We ran HSE06 hybrid DFT on the (100) surface of Ba2Sr6Ca (C2/m) (18.7 Å film) and found that its calculated band gap is 0.00 eV.

When a neutral Si monovacancy (next to 7 Nb, 1 Pt and 1 Si) in monoclinic Nb$_{2}$PtSi$_{2}$ (C2/m, monoclinic) (30 atoms per supercell) is calculated with r2SCAN meta-GGA, the average displacement of first-nearest-neighbor atoms away from the defect site is -0.192 Å and the maximum host-atom displacement is 2.075 Å.

We ran HLE17 on a neutral Se monovacancy (site 2 of 7) in trigonal HfSn$_{3}$SSe$_{7}$ (P3m1, trigonal) (36 atoms per supercell) (remark: doubtful: the moment doesn't fit the electron count, so bands are partly filled on this k-mesh) and found that its calculated widest band gap in the vicinity of the Fermi level is 0.622 eV and its calculated gap between the highest occupied and lowest unoccupied levels is 0.000 eV.

We ran GGA-PBEsol on a neutral Pd monovacancy (site 4 of 4) in tetragonal HfPd$_{9}$Bi$_{2}$ (P4/mmm, tetragonal) (24 atoms per supercell) and found that its density of states N(E) averaged over approximately E$_{F}$ ± 0.4 eV is 0.494 states/eV per atom.

We ran HSE12s on the (010) surface of Sc3CoCu2 (Cmmm) (20.2 Å film) and found that its density of states N(E) averaged over approximately E$_{F}$ ± 0.2 eV is 0.615 states/eV per atom, its spin polarization P close to the Fermi level is -10.85 % and its max. atomic spin moment m$_{s}$ is 1.774 μ_B.

When tetragonal Pt$_{4}$Cu$_{3}$ (100) (I4/mmm, tetragonal) (film thickness 5.4 Å) is calculated with MEAM (force field), the surface energy is 1.49 J/m2.

We ran GGA-PBEsol on a neutral Co-on-Nb antisite in NbRhCoGa (I-4m2) (32-atom cell) and found that its density of states N(E) averaged over approximately E$_{F}$ ± 0.4 eV is 0.627 states/eV per atom.

We ran r2SCAN meta-GGA on Y incorporated on the La sublattice in tetragonal La$_{2}$Rh$_{4}$AgSb$_{3}$ (P$\bar{4}$m2, tetragonal) (1-in-8 replacement) and found that its density of states N(E) averaged over approximately E$_{F}$ ± 0.4 eV is 0.568 states/eV per atom.

When rhombohedral HfZrCS (11$\bar{2}$0) (R3m, rhombohedral) (film thickness 5.0 Å) is calculated with r2SCAN meta-GGA, the nearest-neighbor distance averaged over all atoms is 2.263 Å, the vertical distance between the film's topmost and bottommost nuclei is 3.986 Å and the minimum interatomic distance is 2.133 Å.

We ran GGA-PBEsol on a neutral Si monovacancy (site 3 of 4) in monoclinic ordered Ge$_{0.75}$Si$_{0.25}$ (Pm, monoclinic) (64 atoms per supercell) and found that its calculated gap between the highest occupied and lowest unoccupied levels is 0.000 eV.

When rhombohedral MgPb$_{3}$S$_{2}$Se$_{2}$ (10$\bar{1}$0) (R$\bar{3}$m, rhombohedral) (film thickness 4.7 Å) is calculated with DFT-LDA (remark: doubtful: it includes the strain energy of another functional's geometry), the surface energy is 0.38 J/m2.

We ran r2SCAN meta-GGA on the neutral oxygen vacancy (VO) in strontium titanium aluminum oxide Sr2TiAlO6 (Fm-3m) (40-atom cell, from the pure elements) and found that its formation energy E$_{f}$ is 0.10 eV.

We ran PET-OMat-S (machine-learned potential) on a neutral Te monovacancy (site 2 of 2) in orthorhombic Y$_{4}$AsTe$_{3}$ (Cmmm, orthorhombic) (32-atom simulation cell, with respect to the elemental phases) and found that its formation energy E$_{f}$ is 3.38 eV.

When a neutral Ag monovacancy (5-fold site) in tetragonal Ba$_{2}$AuAg$_{3}$Sn$_{4}$ (P$\bar{4}$m2, tetragonal) (30-atom simulation cell, with respect to the elemental phases) is calculated with r2SCAN meta-GGA, the formation energy E$_{f}$ is 0.68 eV.

When a two-dimensional structure of rhombohedral TiSnPtS$_{6}$ (R3, rhombohedral) (4L) is calculated with HSE06+D3 (remark: doubtful: the cells may differ in a second way, such as a distortion that only some of them made, so their differences needn't come from the stated change), the calculated minimum direct band gap is 1.843 eV.

When orthorhombic ordered Cd$_{0.75}$Hg$_{0.25}$O (Pmmm, orthorhombic) is calculated with r2SCAN+D3(BJ), the atomic volume is 13.4 Å^3/atom.

When hexagonal VAl$_{5}$ (P6$_{3}$22, hexagonal) is calculated with r2SCAN+D3(BJ), the density of states N(E) averaged over approximately E$_{F}$ ± 0.4 eV is 0.449 states/eV per atom, the spin polarization P close to the Fermi level is -44.38 % and the max. atomic spin moment m$_{s}$ is 0.821 μ_B.

When tetragonal Rh$_{4}$Pt (101) (I4/m, tetragonal) (film thickness 9.7 Å) is calculated with r2SCAN meta-GGA, the electron work function is 4.70 eV.

We ran r2SCAN+rVV10 on CsTaP2O8 (C2/m) (remark: doubtful) and found that its m$_{h}$* (harmonic average over directions) is 4.159 m_0.

When orthorhombic BaMgAl$_{2}$Si (010) (Imm2, orthorhombic) (film thickness 9.2 Å) is calculated with GGA-PBEsol, the surface energy is 0.94 J/m2.

We ran r2SCAN meta-GGA on Y incorporated on the Np sublattice in fluorite NpO$_{2}$ (1-in-8 replacement) and found that its calculated widest band gap in the vicinity of the Fermi level is 0.737 eV and its calculated gap between the highest occupied and lowest unoccupied levels is 0.000 eV. Experiment gives NpO2 (Fm-3m) a band gap of 2.85 eV (film, 295 K, optical absorption).

We ran PET-MAD-S 1.6 (machine-learned potential) on IrRh2Al3 (P4/mmm) (remark: without LO-TO splitting) and found that its highest-frequency Γ mode without LO–TO splitting is 397 1/cm.

We ran r2SCAN meta-GGA on rhombohedral BaAgZn$_{2}$ (R3m, rhombohedral) and found that its density of states N(E) averaged over approximately E$_{F}$ ± 0.4 eV is 0.561 states/eV per atom.

We ran HSE06 hybrid DFT on a neutral In monovacancy in tetragonal ordered In$_{0.25}$Ga$_{0.5}$Al$_{0.25}$As (I$\bar{4}$, tetragonal) (40 atoms per supercell) and found that its calculated widest band gap in the vicinity of the Fermi level is 1.281 eV and its calculated gap between the highest occupied and lowest unoccupied levels is 0.000 eV.